Computed values

When Sr$_{6}$AuZn (space group I4/mmm, #139) is calculated with r2SCAN meta-GGA (remark: metallic, and in good metals electrons carry most of the heat), the Pugh's ductility index (B/G) is 1.67, the v$_{l}$ is 2.94 km/s, the speed of sound (transverse waves) is 1.70 km/s, the Debye sound velocity v$_{D}$ is 1.89 km/s, the Debye temperature T$_{D}$ is 163 K and the κ$_{ph}$,min is 0.30 W/(m·K).
We ran r2SCAN meta-GGA on LaPd$_{4}$In$_{6}$ (space group P$\bar{6}$m2, #187) (remark: metallic, and in good metals electrons carry most of the heat) and found that its Pugh's ductility index (B/G) is 3.18, its v$_{l}$ is 3.95 km/s, its speed of sound (transverse waves) is 1.86 km/s, its Debye sound velocity v$_{D}$ is 2.09 km/s, its Debye temperature T$_{D}$ is 226 K and its κ$_{ph}$,min is 0.56 W/(m·K).
When La$_{3}$NTeSe (space group P2$_{1}$/m, #11) is calculated with r2SCAN+rVV10 (remark: metallic, and in good metals electrons carry most of the heat), the Pugh's ductility index (B/G) is 1.74, the v$_{l}$ is 3.82 km/s, the speed of sound (transverse waves) is 2.18 km/s, the Debye sound velocity v$_{D}$ is 2.42 km/s, the Debye temperature T$_{D}$ is 231 K and the κ$_{ph}$,min is 0.47 W/(m·K).
We ran r2SCAN meta-GGA on SrAg$_{2}$Se$_{2}$ (space group I4/mmm, #139) and found that its Pugh's ductility index (B/G) is 3.12, its v$_{l}$ is 3.53 km/s, its speed of sound (transverse waves) is 1.67 km/s, its Debye sound velocity v$_{D}$ is 1.88 km/s, its Debye temperature T$_{D}$ is 195 K and its κ$_{ph}$,min is 0.46 W/(m·K).
When Ca$_{4}$Zn$_{2}$N (space group I4$_{1}$/amd, #141) is calculated with r2SCAN meta-GGA (remark: metallic, and in good metals electrons carry most of the heat), the Pugh's ductility index (B/G) is 1.62, the v$_{l}$ is 5.04 km/s, the speed of sound (transverse waves) is 2.93 km/s, the Debye sound velocity v$_{D}$ is 3.25 km/s, the Debye temperature T$_{D}$ is 337 K and the κ$_{ph}$,min is 0.74 W/(m·K).
We ran r2SCAN meta-GGA on CaC$_{2}$O$_{4}$ (space group C2/m, #12) and found that its Pugh's ductility index (B/G) is 3.45, its v$_{l}$ is 5.89 km/s, its speed of sound (transverse waves) is 2.69 km/s, its Debye sound velocity v$_{D}$ is 3.04 km/s, its Debye temperature T$_{D}$ is 362 K and its κ$_{ph}$,min is 1.0 W/(m·K).
We ran r2SCAN meta-GGA on NiInSn$_{3}$ (space group C2/m, #12) (remark: metallic, and in good metals electrons carry most of the heat) and found that its Pugh's ductility index (B/G) is 2.10, its v$_{l}$ is 3.80 km/s, its speed of sound (transverse waves) is 2.05 km/s, its Debye sound velocity v$_{D}$ is 2.29 km/s, its Debye temperature T$_{D}$ is 240 K and its κ$_{ph}$,min is 0.55 W/(m·K).
When NbMo$_{2}$Ge$_{6}$ (space group C222, #21) is calculated with r2SCAN meta-GGA (remark: metallic, and in good metals electrons carry most of the heat), the Pugh's ductility index (B/G) is 1.41, the v$_{l}$ is 6.16 km/s, the speed of sound (transverse waves) is 3.72 km/s, the Debye sound velocity v$_{D}$ is 4.12 km/s, the Debye temperature T$_{D}$ is 492 K and the κ$_{ph}$,min is 1.2 W/(m·K).
When V3Zn4 (space group P21/m) is calculated with r2SCAN meta-GGA (remark: metallic, and in good metals electrons carry most of the heat), the Pugh's ductility index (B/G) is 2.13, the v$_{l}$ is 5.13 km/s, the speed of sound (transverse waves) is 2.76 km/s, the Debye sound velocity v$_{D}$ is 3.08 km/s, the Debye temperature T$_{D}$ is 382 K and the κ$_{ph}$,min is 1.0 W/(m·K).
Experiment gives BaMnO3 (15R hexagonal perovskite, R-3m) a Debye temperature of 358 K (ceramic, calorimetric, relaxation calorimetry). We ran r2SCAN+U on 2H-BaMnO3 (space group P63/mmc) and found that its Pugh's ductility index (B/G) is 3.52, its v$_{l}$ is 4.68 km/s, its speed of sound (transverse waves) is 2.13 km/s, its Debye sound velocity v$_{D}$ is 2.40 km/s, its Debye temperature T$_{D}$ is 298 K and its κ$_{ph}$,min is 0.87 W/(m·K).
When CaOsO$_{3}$ (space group Pnma, #62) is calculated with r2SCAN meta-GGA, the Pugh's ductility index (B/G) is 2.64, the v$_{l}$ is 6.10 km/s, the speed of sound (transverse waves) is 3.06 km/s, the Debye sound velocity v$_{D}$ is 3.43 km/s, the Debye temperature T$_{D}$ is 453 K and the κ$_{ph}$,min is 1.3 W/(m·K).
When CaVRh$_{2}$ (space group P4/mmm, #123) is calculated with r2SCAN meta-GGA (remark: metallic, and in good metals electrons carry most of the heat), the Pugh's ductility index (B/G) is 2.37, the v$_{l}$ is 5.09 km/s, the speed of sound (transverse waves) is 2.64 km/s, the Debye sound velocity v$_{D}$ is 2.96 km/s, the Debye temperature T$_{D}$ is 346 K and the κ$_{ph}$,min is 0.89 W/(m·K).